Computed values

Compound  Symmetry  Case  observed  Theory  Result
ZrCoAl2  Cmcm  -  -  r2SCAN meta-GGA  mean atomic volume 15.6 Å³/atom
tetragonal arsenic trioxide  P4_2/nmc  -  As2O3 (P21/c): volume = 15.74 Å³/atom (diffraction)  r2SCAN+D4  mean atomic volume 15.9 Å³/atom
orthorhombic NaNb4O10  Cmmm  -  -  r2SCAN meta-GGA  heat of formation -2.78 eV/atom
tetragonal Cu2AsO4  I-42m  -  -  r2SCAN meta-GGA  volumetric mass density 5.08 g/cm3; energy relative to the most stable decomposition products 41 meV/atom; cohesive energy 4.11 eV/atom; N(E_F) 0.25 per eV per atom
LaAu  Pm-3m  -  -  DFT (PBE)  net magnetic moment μ 0.00 μ_B/atom
cubic nickel antimony sulfide  P2_13  -  -  DFT (PBE)  heat of formation -0.32 eV/atom
rhombohedral InTaF6  R-3  -  -  r2SCAN+U  mean atomic volume 19.0 Å³/atom
monoclinic NaV2O5  C2/m  -  -  r2SCAN linear response  Weiss temperature from linear-response exchange parameters 248 K
triclinic RbInSn2Se6  P1  -  -  HSE06 hybrid DFT  computed minimum vertical gap between the valence and conduction bands 2.24 eV
CsNi(SeH)Se  P21/m  -  -  r2SCAN meta-GGA  r2SCAN high-frequency relative permittivity 5.41
orthorhombic NaSrPtAs  Pnma  -  -  DFT (PBE)  net magnetic moment μ 0.00 μ_B/atom
rhombohedral lithium hexafluoroarsenate  R-3  -  -  r2SCAN+U  heat of formation -2.60 eV/atom
orthorhombic LiCoN  Pnma  -  -  r2SCAN meta-GGA  maximum magnetic moment on an individual atom 1.39 μ_B; μ_0M 0.00 T; energy advantage of parallel spin alignment over the best alternative arrangement -55 meV per magnetic atom
orthorhombic FeNiAs2  Pmma  -  -  r2SCAN meta-GGA  maximum magnetic moment on an individual atom 2.38 μ_B; μ_0M 0.00 T; magnitude of the spin polarization at the Fermi level 0.0 %; energy advantage of parallel spin alignment over the best alternative arrangement -24 meV per magnetic atom
MnFeCl4  P-421m  -  -  r2SCAN+U  volumetric mass density 3.15 g/cm3; energy relative to the most stable decomposition products 21 meV/atom
α-vanadium pentoxide  Pmmn  -  -  r2SCAN meta-GGA  net magnetic moment μ 0.00 μ_B/atom
TiRuAs  Pnma  -  -  r2SCAN meta-GGA  volumetric mass density 8.29 g/cm3; energy relative to the most stable decomposition products 16 meV/atom; cohesive energy 5.39 eV/atom; N(E_F) 0.75 per eV per atom
NaMoOF2  C2/c  -  -  r2SCAN meta-GGA  mean atomic volume 12.5 Å³/atom
tetragonal BaMnTe2  P4/nmm  double counting: following, kelvin: 600  -  PBEsol+DMFT at 600 K, paramagnetic  DMFT band gap in the paramagnetic phase 0.0 eV
orthorhombic tin dioxide  Cmmm  -  SnO2 (P42/mnm): band gap = 3.6 eV (0 K)  HSE06 hybrid DFT  computed energy band gap 1.60 eV
LiSr2Ir3  R-3m  no spin  -  r2SCAN meta-GGA  heat of formation -0.27 eV/atom
monoclinic Cs3VO(CO3)(O2)2  Cm  -  -  r2SCAN+rVV10  net magnetic moment μ 0.00 μ_B/atom
monoclinic lead metasilicate  P2_1/c  -  -  HSE06 hybrid DFT  computed minimum vertical gap between the valence and conduction bands 4.65 eV
orthorhombic calcium lanthanum sulfide  Pbam  -  CaLa2S4 (I-43d): density = 4.524 g/cm³  r2SCAN meta-GGA  volumetric mass density 4.08 g/cm3; cohesive energy 5.54 eV/atom